With DFT (PBEsol), we obtain for GaAlN2 in P4/mmm, no. 123 (+2.4% equibiaxial strain in (001)) a theoretical minimum direct band gap of 1.688 eV.
With HSE06@PBE, we obtain for hexagonal La2O2S (pressure: 4 GPa) a theoretical minimum direct band gap of 4.935 eV.
With mBJ, we obtain for antiperovskite Sr3NSb in Pm-3m, no. 221 a theoretical minimum direct band gap of 0.774 eV. As measured, it has an optical gap of 1.15 eV (at an unstated temperature, by diffuse reflectance, on a powder).
Calculations on wurtzite ZnS in P6_3mc, no. 186 (ε_biax = +2.25% in the (0001) plane, all other strains zero) with Stillinger-Weber (force field) (remark: without LO-TO splitting) yield a highest optical phonon frequency at Γ of 455 cm⁻¹. As measured, unstrained ZnS (F-43m) has a highest zone-centre phonon of 277 cm⁻¹ (Raman scattering at room temperature).